Simulation summary

compound; symmetry; system; experiment; functional; result
Sc2 Se4 Sr1; Fd-3m, #227; -; -; r2SCAN, without spin-orbit coupling, averaged at 300 K, over all directions; average hole effective mass 2.55 m0
NaP; P212121; -; -; HSE06 with spin-orbit coupling; HSE06 Rashba fraction of the CBM spin texture 0.00 %
C1 Si1 Zr3; Cmcm, #63; -; -; DFT-r2SCAN; "shear modulus 98 GPa; tensile modulus 243 GPa"
La3 N11 Si6; P4bm, #100; -; -; DFT-HSE06; theoretical electronic band gap 4.28 eV
Ge8 Ni1 Sc4; Pmm2, #25; -; -; anisotropic Eliashberg theory in r2SCAN; anisotropic Eliashberg Tc with the r2SCAN functional (incl. SOC correction, if any) 0.2 K
O4 Sb1 Ti1; P-1, #2; -; -; Boltzmann equation in r2SCAN; "off-diagonal share of the lattice thermal conductivity at 300 K from r2SCAN Boltzmann transport 29.27 %; ratio of κL in the most conductive direction to that in the least conductive at 300 K (Boltzmann transport, r²SCAN) 1.44; lattice thermal conductivity along the least conductive direction at 300 K (r2SCAN) 2.11 W/(m·K); ⟨Γ/ω⟩ (phonon BTE, r2SCAN, 300 K) 3.64 %; average lattice thermal conductivity at 300 K from the Boltzmann transport equation with r2SCAN 2.54 W/(m·K)"
CeU3O8; Cmmm; (100) surface; -; DFT-r2SCAN; surface energy σ 1.06 J/m^2
In2TeSe4; I4/m; -; -; r2SCAN+rVV10; "theoretical density 5.59 g/cm³; energy above the lowest-energy combination of other phases -4 meV per atom; cohesive energy per atom 3.13 eV per atom"
monoclinic GeAs; -; -; band gap 0.8 eV (monoclinic layered, single crystal, 77 K, scanning tunnelling spectroscopy); DFT-HSE06; theoretical electronic band gap 0.95 eV
Mg2 O7 Rb2 Si2(20-21) slab; P-31m, #162; -; -; DFT-r2SCAN; surface energy σ 0.67 J/m^2
O7 Si2 V2; P-1, #2; -; -; Boltzmann equation in r2SCAN+U; "relative contribution of phonon coherences to the lattice thermal conductivity at 300 K (BTE, r2SCAN+U) 5.68 %; average phonon linewidth-to-frequency ratio at 300 K from the Boltzmann transport equation with r2SCAN+U 2.19 %"
I1 Na1 Ni1 O6; P312, #149; temperature: 300, grain: 20, mass of: Na, mass: 85.5; -; Boltzmann equation in r2SCAN, with Na's mass set to 85.5; "relative coherence contribution to the lattice thermal conductivity at 300 K (BTE, r2SCAN, one element's mass changed) 1.31 %; Γ_4ph/Γ_total of heat-carrying phonons at 300 K (r2SCAN, BTE, mass of one element changed) 15.9 %; phonon mean free path at 50% cumulative lattice thermal conductivity at 300 K (BTE, r2SCAN, one element's mass changed) 14.1 nm; lattice thermal conductivity along the a axis at 300 K from the Boltzmann transport equation in r2SCAN with the atomic mass of one element changed 11.33 W/(m·K); phonon thermal conductivity along the b axis at T = 300 K from r²SCAN Boltzmann transport calculations with the mass of one atomic species modified 11.33 W/(m·K); lattice thermal conductivity along the c axis at 300 K (BTE, r2SCAN, one element's mass modified) 1.71 W/(m·K)"